First-principles data

Formula  Symmetry  Case  experiment  Functional  Remark  Result
Cs₂Ga₂Te₅  C2/c  -  -  r²SCAN+rVV10  -  mean surface energy of the equilibrium morphology 0.21 J/m^2; relative area of the most exposed facet family in the Wulff construction 48 %; particle flatness (Wulff model) 1.01; degree of elongation of the equilibrium particle shape 2.42; particle sphericity from the Wulff construction 0.84; energy of formation of a 5 nm nanocrystal -0.703 eV atom⁻¹
CsCl-type OsSi  -  -  OsSi (P213): volume 13.22 Å³/atom (diffraction)  r²SCAN+rVV10  -  cell volume per atom 12.6 Å3/atom
NScTi  R3̄m  -  -  r2SCAN  -  theoretical density 4.19 g/cm^3; cohesion energy 5.86 eV atom⁻¹; N(EF) 0.47 per eV per atom
O₅Sr₃V  P42₁2  -  -  r2SCAN  -  theoretical density 4.71 g/cm^3; E_compound − E_competing phases 36 meV per atom; cohesion energy 5.69 eV atom⁻¹
O₃Rb₂Sn  Cmcm  -  -  r2SCAN  -  bulk elastic modulus 51 GPa
GeNaP  P6₃mc  -  -  r²SCAN+rVV10  -  formation energy from the elements -0.36 eV atom⁻¹
BiIn₃Te₂  I4/mmm  -  -  r²SCAN+rVV10  -  cell volume per atom 29.8 Å3/atom
Zn7TlAlGe7As16  P-4  -  -  HSE06  -  total magnetic moment per atom 0.00 Bohr magnetons per atom
CaNiVO5  C2/c  -  -  r²SCAN+U  -  total magnetic moment per atom 0.00 Bohr magnetons per atom
La₈O₄₈Sb₈TcTi₇  P312  -  -  r²SCANh  the magnetic order is undecided  total magnetic moment per atom 0.04 Bohr magnetons per atom
BaCoNi₃O₈  R3̄m  -  -  r²SCAN+U  the magnetic order is undecided  total magnetic moment per atom 0.08 Bohr magnetons per atom
BaClFGa₂Ge₂Mg₃O₁₀  P2₁  -  -  r2SCAN  -  cell volume per atom 13.4 Å3/atom
B2 AlRh  Pm3̄m  (210)-oriented surface  -  r2SCAN  -  surface energy 2.36 J/m^2
NaPrTe2  R-3m  (0001) surface  -  band alignment in G0W0 (on r²SCAN's bands)  about 1.4 eV more on a face of like energy; 4f levels left out  ionization energy (G0W0) 4.44 eV; EA (G0W0, most stable surface) 2.07 eV
Na2CdTe2  Ibam  -  -  G0W0 from r²SCAN (with r²SCAN's spin-orbit coupling added)  -  minimum vertical band gap from one-shot GW with spin-orbit coupling 2.60 eV; calculated difference between the direct and fundamental band gaps (G0W0+SOC) 0.00 eV
Ac₃BiO  Pm3̄m  -  -  r²SCAN+rVV10  -  modulus of rigidity (G) 10 GPa; Young's modulus of elasticity 30 GPa
AlLiSbSe₂SrYb  R3̄m  -  -  HSE06  -  calculated Eg (direct) 1.86 eV; calculated band gap with SOC 1.16 eV
CrN₃Ti₂  I4/mmm  -  -  r2SCAN  -  formation energy from the elements -1.55 eV atom⁻¹
Ag₂LiS₄Sb  I4̄  -  -  r²SCAN+rVV10  -  formation energy from the elements -0.43 eV atom⁻¹
Ag₃AsH₃I₃Si₃  P1̄  -  -  r2SCAN  -  calculated VBM–CBM gap 1.33 eV
kyanite-type Al2GeO5  P-1  interstitial F  -  the study of a defect (r²SCAN, against HSE06's band edges, with one trapped carrier's self-interaction removed)  -  energy of formation of the defect with the Fermi energy at the gap centre, in the growth limit that favours it 3.97 eV; F_i formation energy (EF at midgap, elemental F reference) 0.79 eV
As₂Cd₆Cu₁₂S₁₂Si₅Te₁₁  P1  -  -  r²SCANh  -  total magnetic moment per atom 0.00 Bohr magnetons per atom
CaGe₂S₅  Cmce  (100)-oriented surface  -  r2SCAN  -  surface energy 0.18 J/m^2
AlInO₃  Pnma  interstitial H atom  -  a hydrogen-like model (on r²SCAN's band mass)  a hydrogen-like estimate  donor ionization energy ΔED from the conduction band edge 0.01 eV; trap depth of the deepest defect level, relative to the nearest band edge 0.01 eV
NiS₃Sc₂  C2/c  -  -  r2SCAN  -  total magnetic moment per atom 0.00 Bohr magnetons per atom
C₂HfZr₂  C2/c  (101̄)-oriented surface  -  r2SCAN  -  electron work function 3.23 eV
Ca₃Hf₈SrTe₆Y₂Zn₃  I4/mmm  -  -  PBEsol  -  modulus of rigidity (G) 30 GPa; Young's modulus of elasticity 78 GPa
Lu3Nb2WO12  P-1  -  -  r2SCAN  -  bulk elastic modulus 112 GPa
CdHg₂S₄Zn  I4̄2m  -  -  r2SCAN  -  ε∞ (r2SCAN) 7.25
GaTe₃Y₄  P2/c  -  -  PBEsol  -  total magnetic moment per atom 0.00 Bohr magnetons per atom
AgAlSe₄Si  I4̄  -  -  r²SCAN+rVV10  -  formation energy from the elements -0.62 eV atom⁻¹
Sc4Ru3Ga  Im-3m  (411) surface  -  r2SCAN  -  surface energy 1.89 J/m^2